* CuCNS (P6$_3$mc, No. 186), Ta on the Cu site (Ta$_{\mathrm{Cu}}$), substitution level 1/8: PBE0 total magnetic moment per cell 2 μB
* In$_4$N$_2$PSb (Amm2, No. 38), Te on the Sb site (Te$_{\mathrm{Sb}}$), substitution level 1/4: r2SCAN-L DOS within ~0.4 eV of E$_F$ 0.160 states/eV per atom
* HfCu$_4$Zn$_4$ (I4/mmm, No. 139), (100) surface plane, 12.6 Å thick layer: PBEsol DOS within ~0.2 eV of E$_F$ 0.402 states/eV per atom
* La$_3$FeC$_3$ (Cmcm, No. 63), (110) surface plane, 13.4 Å thick layer: HSE06 calculated band gap 0.00 eV
* Zr$_5$Sb$_3$P (P6$_3$/mcm, No. 193), neutral Sb monovacancy (V$_{\mathrm{Sb}}$), vs. pure elements, 36 atoms/cell: HSE06 (remark: doubtful: it includes the strain energy of another functional's geometry) defect formation energy 3.27 eV
* InAuNiSn (C2/m, No. 12), (010) surface plane, 4.1 Å thick layer: HSE06 DOS within ~0.2 eV of E$_F$ 0.339 states/eV per atom
* Nb (Fd-3m): WC DOS within ~0.2 eV of E$_F$ 1.048 states/eV per atom
* Ti3CrCuTe8 (R3m): r²SCAN DOS within ~0.4 eV of E$_F$ 0.402 states/eV per atom, spin polarization around the Fermi energy 15.84 %, highest spin magnetic moment among all atomic sites 3.222 μB, ΔH$_{mix}$ relative to Ti$_4$CuTe$_8$ (F-43m) and Cr$_4$CuTe$_8$ (F-43m) -11.78 meV per atom
* Bi$_2$Si$_3$O$_9$ (P6$_3$/m, No. 176): HSE06 calculated maximum gap around the Fermi energy 5.226 eV, calculated gap between the highest occupied and lowest unoccupied levels 5.226 eV
* C40 CrSi$_2$ (P6$_2$22, No. 180): optB86b-vdW calculated maximum gap around the Fermi energy 0.366 eV, calculated gap between the highest occupied and lowest unoccupied levels 0.366 eV [observed: band gap = 0.4 eV (hexagonal C40, quoted from earlier experiments)]
* Cd$_4$ZnSe$_2$Te$_3$ (R3m, No. 160), (11-20) surface plane, 4.4 Å thick layer: HSE06 ionization energy 6.06 eV
* HfGe (Cmcm, No. 63), (110) surface plane, 10.4 Å thick layer: r²SCAN electron work function 3.18 eV
* Ag$_6$SnSb (P4/mmm, No. 123): HSEsol DOS within ~0.4 eV of E$_F$ 0.236 states/eV per atom
* TiPdGe (P-6m2, No. 187), neutral Ti on the Pd site (Ti$_{\mathrm{Pd}}$), vs. pure elements, 36 atoms/cell: LDA (remark: doubtful: it includes the strain energy of another functional's geometry) defect formation energy 1.11 eV
* TiWO$_4$ (Pnc2, No. 30): SCAN (remark: doubtful: it includes the strain energy of another functional's geometry) E$_f$ -2.60 eV/atom
* AgAl7 (Fm-3m), Li substituting for Ag, 1 in 4: PBEsol ΔE$_{sub}$ -0.21 eV
* Nb$_2$MoReSe$_8$ (Pmm2, No. 25): LDA DOS within ~0.4 eV of E$_F$ 0.507 states/eV per atom
* Ba$_4$Ta$_2$O$_9$ (P6$_3$/m, No. 176), Se on the O site (Se$_{\mathrm{O}}$) (4-fold site), substitution level 1/18: HSEsol calculated maximum gap around the Fermi energy 4.262 eV, calculated gap between the highest occupied and lowest unoccupied levels 4.262 eV
* Pt3Al (I4/mcm), Si substituting for Al, 1 in 8: r²SCAN length of lattice vector a 5.465 Å, cell parameter along the c axis 7.901 Å, average distance from the dopant site to its 12 nearest neighbors 2.747 Å, ΔV/V (per-atom volumes) -0.042 %
* Mn2Pd7Sn3 (I4/mmm), neutral Mn-on-Sn antisite (8-fold site), 24-atom cell, from the pure elements: r²SCAN defect formation energy 0.39 eV
* TiCu$_2$Al$_4$ (R3m, No. 160), (11-20) surface plane, 7.0 Å thick layer: PBEsol electron work function 4.02 eV
* La$_4$YSe$_5$ (I4/mmm, No. 139), Cl on the Se site (Cl$_{\mathrm{Se}}$) (next to 6 La), substitution level 1/25: r²SCAN DOS within ~0.4 eV of E$_F$ 0.566 states/eV per atom
* HfPt$_6$Al (P4/mmm, No. 123): r²SCAN volume per atom 15.4 A^3/atom
* NbRh (P4/mmm, No. 123), (101) surface plane, 4.6 Å thick layer: PET-OMAD-S (machine-learned potential) (remark: doubtful: the cells may differ in a second way, such as a distortion that only some of them made, so their differences needn't come from the stated change) surface formation energy 2.10 J m⁻²